- cubic Ag2In (space group No. 227): PBEsol+SOC theoretical E_gap 0.00 eV
- TiCoCuSn (space group F-43m): HSE06 hybrid DFT (remark: doubtful: it includes the strain energy of another functional's geometry) heat of formation -0.15 eV/atom
- orthorhombic TaVPt6 (space group No. 65), +2.4% (001) biaxial strain, out-of-plane dimension fixed: PBEsol+DMFT largest long-lived d-shell local moment in the paramagnetic state 0.837 μ_B, largest instantaneous d-shell magnetic moment 2.061 μ_B, mass enhancement m*/m 1.413
- trigonal RbK2I3 (space group No. 164): DFT (PBEsol) CBM effective mass 0.32 m_0
- cubic ordered FeSi0.75Ge0.25 (space group No. 229): RPA@r2SCAN heat of formation -0.15 eV/atom
- Lu2NiZn (space group Amm2): DFT (PBEsol) theoretical E_gap 0.00 eV
- orthorhombic HfPt2 (space group No. 63): AM05 volume per atom 16.5 A^3/atom
- hexagonal zinc oxide (ZnO) (space group No. 186), +0.5% (11-20) biaxial strain: r2SCAN meta-GGA (remark: without LO-TO splitting) highest-frequency Γ mode without LO–TO splitting 561 cm^-1
- tetragonal ordered Si0.25Ge0.75O2 (space group No. 81), -1.2% (001) biaxial strain: r2SCAN meta-GGA volume per atom 15.4 A^3/atom
- ScNbGa (space group P4/nmm): rev-vdW-DF2 (remark: doubtful: the cell isn't fully relaxed) heat of formation -0.45 eV/atom
- MnPtCu2 (space group I4/mmm), +4.5% uniaxial strain along [110], other dimensions held: r2SCAN meta-GGA average nearest-neighbor distance ⟨dNN⟩ 2.644 angstrom, d_min(Cu–first shell) 2.644 angstrom, longest Cu bond length in the first coordination shell 2.763 angstrom
- monoclinic ordered ZnS0.25Se0.75 (space group No. 8), -1% (001) biaxial strain: r2SCAN meta-GGA cell parameter a 12.99 angstrom, b 3.918 angstrom, c-axis lattice parameter 6.908 angstrom, crystal density 5.079 g cm⁻³, average nearest-neighbor distance ⟨dNN⟩ 2.385 angstrom, d_min(S–first shell) 2.328 angstrom
- cubic Cs2ZnGeCl6 (space group No. 225): DFT (PBEsol) lowest optical-branch frequency at the BZ center (negative for an imaginary mode) 38.40 cm^-1, mean high-frequency relative permittivity 4.470, mean long-wavelength refractive index 2.114, ne − no 0.000
- hexagonal Mg3Y3AgSi2 (space group No. 189): WC DOS near EF (about ±0.2 eV) 0.348 states/eV per atom
- tetragonal Fr2K2OI2 (space group No. 139): DFT (PBEsol) volume per atom 40.2 A^3/atom
- La2S3 (space group P-3m1): DFT (PBEsol) (remark: without LO-TO splitting) highest-frequency Γ mode without LO–TO splitting 267 cm^-1
- trigonal Hf2TiSe3Te3 (space group No. 156), uniaxial [11-20] strain of +3%: r2SCAN+D3(BJ)+SOC DOS near EF (about ±0.2 eV) 0.221 states/eV per atom
- Hg7S4Te3 (space group R3m): PET-OMat-S (machine-learned potential) lowest optical-branch frequency at the BZ center (negative for an imaginary mode) 14.26 cm^-1
- Ruddlesden-Popper Ba2SnO4 (space group I4/mmm), +2% uniaxial strain along [110]: MACE-MPA-0 (machine-learned potential) volume per atom 17.2 A^3/atom; vs measured: unstrained Ba2SnO4 (I4/mmm): volume = 16.17 Å³/atom (diffraction)
- CaF2 (space group P42/mnm): PBEsol+D3 theoretical smallest valence-to-conduction band gap at the same k-point 6.831 eV; vs measured: CaF2 (fluorite, Fm-3m): smallest direct gap = 11.7 eV (single crystal, Γ15-Γ1 interband transition, above exciton peak, reflection spectra)
- NbTa2Ru3 (space group Cmmm): HSE06 hybrid DFT theoretical E_gap 0.00 eV
- orthorhombic Cd4MnSe2Te3 (space group No. 44): PET-OMat-S (machine-learned potential) (remark: not the ground state; without LO-TO splitting) highest-frequency Γ mode without LO–TO splitting 190 cm^-1
- tetragonal In2Al2PSb3 (space group No. 115): HSE06 hybrid DFT speed of sound (shear waves, polycrystal) 2.540 km/s, Debye characteristic temperature from elastic data 271.6 K
- orthorhombic AgPt3Cu2Al2 (space group No. 69): PET-MAD-S 1.6 (machine-learned potential) bulk modulus B 168 GPa
- trigonal CaSnWO6 (space group No. 149): DD-RSH-CAM theoretical smallest valence-to-conduction band gap at the same k-point 5.662 eV
- tetragonal B5N2P2As (space group No. 119): AM05 theoretical E_gap 0.19 eV
- tetragonal Ca2MgNBi (space group No. 123): HSE06 hybrid DFT heat of formation -0.92 eV/atom
- CaPbCdO2Br2 (space group Cm): vdW-DF-C09 volume per atom 21.3 A^3/atom
- trigonal InAl2As2Bi (space group No. 156): PBEsol+D3(BJ) bulk modulus B 60 GPa
- monoclinic Sb4S5 (space group No. 4): TASK hole effective mass (harmonic mean over directions) 1.397 m_0
- WC-type hafnium monosulfide, +2.4% (11-20) biaxial strain: mBEEF volume per atom 17.2 A^3/atom
- orthorhombic ordered Sr0.25Ca0.75S (space group No. 65): BEEF-vdW hole effective mass (harmonic mean over directions) 0.550 m_0, Voigt–Reuss–Hill shear modulus 36.61 GPa, Hill Young's modulus EH 89.08 GPa, polycrystalline Poisson's ratio ν (Hill average) 0.217, longitudinal wave velocity of the polycrystalline aggregate 6.007 km/s